First-principles data

Crystal	Symmetry	Case	Functional	Remark	Result	lab value
CdI2-type cobalt(II) bromide	-	-	revPBE	it relaxed far from the starting structure	lattice constant a 3.821 Å; length of lattice vector c 8.459 Å	a = 3.69 Å
BaGd2ZnO5	Pnma	-	r2SCAN0	-	formation energy -3.11 eV/atom	-
BaFeF4	Cmc21	-	r2SCANh	-	formation energy -3.42 eV/atom	-
rock salt calcium oxide	-	-	r2SCAN meta-GGA	-	Young's modulus of a randomly oriented polycrystal 199 GPa; isotropic transverse contraction ratio 0.215; elastic stiffness constant C11 231 GPa; elastic stiffness constant C12 59.5 GPa; elastic stiffness constant C13 59.5 GPa; elastic stiffness constant C33 231 GPa	Young's modulus 181 GPa (polycrystal, 273 K), Poisson's ratio 0.223 (rock salt, 273 K, Hill average of single-crystal constants, ultrasonic pulse), C11 224 GPa (cubic), C12 60 GPa (lime, single crystal, 298 K)
Pb2V2O5(SeO3)2	P-1	-	DFT (PBEsol)	-	mean atomic volume 13.8 Å^3/atom	volume 14.04 Å³/atom (293 K, diffraction)
wurtzite-stannite Li2CdGeS4	-	on the r2SCAN structure	HSE06 with spin-orbit coupling	-	calculated Eg 3.45 eV	band gap 3.1 eV
inverse spinel cobalt gallate	Imma	-	HSE06+D3	-	calculated lowest direct bandgap 2.71 eV	-
B33 HfPt	Cmcm	-	revPBE	-	mean atomic volume 19.2 Å^3/atom	HfPt (Pm-3m): volume 16.85 Å³/atom (diffraction)
Li2EuGeS4	I-42m	-	DFT (PBE)	-	lattice constant a 6.557 Å; length of lattice vector c 7.737 Å	a = 6.545, c = 7.696 Å
CsYHgSe3	Cmcm	-	revPBE+D3	-	formation energy -1.24 eV/atom	-
EuB6 (europium hexaboride)	Pm-3m	-	r2SCAN meta-GGA	-	formation energy -0.56 eV/atom	-
orthorhombic ZnSb	Pbca	-	vdW-DF-cx	-	calculated Eg 0.00 eV	band gap 0.56 eV
chalcopyrite ZnSiP2	I-42d	-	DFT-LDA	of the electrons alone, at long wavelengths	refractive index 3.30; double refraction 0.0213	refractive index 3.31 (at 600 nm, in the basal plane, 300 K), size of the birefringence 0.0065 (at 2066 nm, 77 K)
Ta5Ge3	I4/mcm	-	PET-MAD (a learned potential that was trained on r2SCAN), at its own relaxed structure and not DFT's	-	formation energy -0.41 eV/atom	-
Li2ZnGe	F-43m	-	r2SCAN meta-GGA	-	lattice constant a 6.096 Å	a = 6.114 Å (cubic, single crystal, 173 K, single-crystal X-ray diffraction)
1T-TiSe2	P-3m1	-	DFT-LDA	without LO-TO splitting	ω_max(Γ) 316 1/cm	-
ilmenite-type magnesium titanate	-	-	r2SCAN+D3	the highest of several in any direction	zone-center LO phonon frequency 823 1/cm	-
cubic strontium titanate	-	-	BEEF-vdW	-	rigidity modulus μ of the isotropic aggregate 108 GPa; Young's modulus of a randomly oriented polycrystal 265 GPa; isotropic transverse contraction ratio 0.229; elastic stiffness constant C11 301 GPa; elastic stiffness constant C12 94.1 GPa; elastic stiffness constant C13 94.1 GPa	shear modulus 116.8 GPa, Young's modulus 267 GPa, Poisson's ratio 0.226 (perovskite, cubic, 298 K, Hill average of single-crystal constants, ultrasonic pulse), C11 316 GPa (cubic perovskite), C12 103 GPa (cubic perovskite, 298 K)
Th3P4-type La3Te4	-	-	revPBE+D3	-	longitudinal elastic wave velocity 3.71 km/s; transverse sound velocity vt 2.06 km/s; Debye temperature (ΘD) 218 K	Debye temperature 205 K (calorimetric, low-temperature heat capacity)
rock salt titanium nitride	-	-	revPBE+D3	-	formation energy -1.87 eV/atom	formation enthalpy -338.1 kJ/mol, or -1.752 eV/atom (298 K)
B2 ScCu	Pm-3m	-	RPBE	-	formation energy -0.28 eV/atom	-
SbSeI (antimony selenoiodide)	Pnma	-	r2SCAN0	-	calculated lowest direct bandgap 2.93 eV	-
GdMnO3	Pnma	-	HSEsol	-	total magnetic moment per atom 0.60 Bohr magnetons per atom	-
weissbergite (thallium antimony sulfide)	P-1	-	DFT (PBE)	-	static dielectric constant κ 49.6	static permittivity 11.891 (300 K)